When a sheet of Pd5SnTe2 (I4/mmm) (1 layer) is calculated with HSE06+D3(BJ) (remark: doubtful: it includes the strain energy of another functional's geometry), the formation energy is -0.45 eV/atom.
When Pb substituting for Tl in Tl3TaS4 (I-43m) (1 in 12) is calculated with r²SCAN, the lattice constant a is 7.725 Å, the mean distance from the doped site to its 4 nearest neighbours is 3.038 Å and the change in volume per atom is -0.868 %.
We ran AM05 on Mo4CP (I422, No. 97) (remark: doubtful: it includes the strain energy of another functional's geometry) and found that its energy of mixing from Mo2P and Mo2C in the I4/mcm structure is 126.1 meV/atom.
In experiments on TiSi2 (Fddd), the volume is 14.14 Å³/atom (diffraction). When C40 TiSi2 (P6222) is calculated with GGA-PBEsol, the volume is 13.8 Å³/atom.
We ran PBEsol+DMFT on LiTaCoAl (F-43m) and found that its largest lasting moment of a d shell in the paramagnet is 0.000 μB and its largest instantaneous moment of a d shell is 1.411 μB.
We ran rev-vdW-DF2 on a sheet of AsSeCl (P21/m, No. 11) (1 monolayer) and found that its computed smallest direct gap is 1.499 eV.
When Sc2ZnAl2 intermetallic (P4/mbm, No. 127) is calculated with PET-OMat-S (machine-learned potential), the bulk modulus is 77 GPa.
Measurements on undoped ZnS (8H, P63mc) find a band gap of 3.83 eV. We ran CAM-B3LYP on I_S (site 1 of 4) in 8H-zinc monosulfide (1/32 substitution) (remark: doubtful) and found that its computed widest gap near the Fermi level is 2.645 eV, its net spin moment of the cell is 0.500 μB and its largest spin moment on one atom is 0.042 μB.
We ran GGA-PBEsol on Te_i[0] in strontium telluride (Sr4Te3) (R-3m, No. 166) (cell size N_atoms = 28) (remark: doubtful: the moment doesn't fit the electron count, so bands are partly filled on this k-mesh) and found that its net spin moment of the cell is 0.653 μB and its largest spin moment on one atom is 0.020 μB.
We ran BEEF-vdW on a (0 1 0)-oriented surface of cobalt aluminum germanide (Co6Al5Ge) (Cmmm, No. 65) (18.0 Å thick film) (remark: doubtful: it includes the strain energy of another functional's geometry) and found that its surface energy is 2.01 J/m2.
We ran HSE on molybdenum tin sulfide (MoSnS4) (Pmmn, No. 59) and found that its computed band gap is 0.00 eV.
When a (0 1 0)-oriented surface of Ge2Bi2Se5 (Cm, No. 8) (5.7 Å thick film) is calculated with HSE, the computed band gap is 1.71 eV.
When La3Ir7Pd2 (C2/m) is calculated with optB88-vdW, the density of states within about 0.4 eV of the Fermi level is 0.829 states/eV per atom.
When Ga_In in radium indium phosphide (RaIn2P2) (P63/mmc, No. 194) (1/12 substitution) is calculated with HSE (remark: doubtful: it includes the strain energy of another functional's geometry), the substitution energy is 0.13 eV.
When Au substituting for Al in alpha-Al2O3 (R-3c) (1 in 16) is calculated with DD-RSH-CAM, the computed gap between filled and empty levels is 5.031 eV, the net spin moment of the cell is 2 μB and the largest spin moment on one atom is 0.954 μB.
When F_Si (site 1 of 2) in orthorhombic iron disilicide (1/16 substitution) is calculated with GGA-PBEsol, the net spin moment of the cell is 0.990 μB and the largest spin moment on one atom is 0.375 μB.
When a (010) film of LaYIrGa intermetallic (approximately 10 Å thick, indexed in the ordered unit cell, with In on the outermost Ga sites) is calculated with HSE, the computed band gap is 0.00 eV.
We ran r²SCAN+SOC on ordered AgAl0.75Ga0.25Se2 (P1, No. 1) (remark: doubtful: it includes the strain energy of another functional's geometry) and found that its formation energy is -0.69 eV/atom.
When a sheet of In3SeF7 (P3m1, No. 156) (1 monolayer) is calculated with HSE06+D3, the computed band gap is 4.33 eV.
When palladium platinum silicide (PdPtSi4) (Fdd2, No. 43) is calculated with GGA-PBEsol (remark: doubtful: the k-mesh, or the interpolation on it, may be too coarse), the density of states within about 0.4 eV of the Fermi level is 0.333 states/eV per atom.
We ran LDA on the (110) surface of FeNiZn2 (P4/mmm) (5.5 Å film) and found that its work function is 4.17 eV.
We ran MS1 on MgHf2In3 intermetallic (P4/mmm, No. 123) and found that its density of states within about 0.4 eV of the Fermi level is 0.507 states/eV per atom.
When InSO3H (P-1, No. 2) is calculated with vdW-DF-cx, the volume is 12.5 Å³/atom.
When gold gallium selenide (AuGaSe2) (I-42m, No. 121) is calculated with r²SCAN+D3(BJ)-ATM+SOC, the mean electron effective mass is 0.49 m_e.
We ran r²SCAN on SrAg2GeS4 (I222, No. 23) and found that its mean electron effective mass is 0.26 m_e.
When a (0 1 0)-oriented surface of titanium vanadium silicide (Ti2VSi3) (Amm2, No. 38) (5.6 Å thick film) is calculated with PET-OMat-S (machine-learned potential), the surface energy is 2.00 J/m2.
We ran r²SCAN on a (1 1 0)-oriented surface of MnFe2PtNi2 intermetallic (P4mm, No. 99) (3.7 Å thick film) (remark: not the ground state; doubtful: it includes the strain energy of another functional's geometry) and found that its surface energy is 2.10 J/m2.
When K_Sr in Sr2SnO4 (distrontium stannate) (Cmce, No. 64) (1/8 substitution) is calculated with r²SCAN, the lattice constant a is 5.753 Å, the lattice constant b is 12.60 Å, the lattice constant c is 5.805 Å, the mean distance from the doped site to its 8 nearest neighbours is 2.866 Å and the change in volume per atom is 1.113 %.
When a (1 1 0)-oriented surface of Ga2SiSe (I-42d, No. 122) (10.0 Å thick film) is calculated with r²SCAN+rVV10, the electron affinity is 4.27 eV.
When ordered SrMn2Si0.5Ge1.5 (Amm2, No. 38) is calculated with optB86b-vdW (remark: doubtful: it includes the strain energy of another functional's geometry), the energy of mixing from SrMn2Ge2 and SrMn2Si2 in the I4/mmm structure is 0.717 meV/atom.
We ran HSE on a (1 1 0)-oriented surface of LuTaO4 (lutetium orthotantalate) (C2/m, No. 12) (11.3 Å thick film) and found that its mean distance to the nearest neighbour is 1.938 Å, its distance between the film's outermost nuclei is 10.34 Å and its shortest distance between two atoms is 1.822 Å.
We ran r²SCAN+SOC on Ge substituting for Sb in ZrSbSe (C2/m) (1 in 10) (remark: doubtful: it includes the strain energy of another functional's geometry) and found that its substitution energy is 0.36 eV.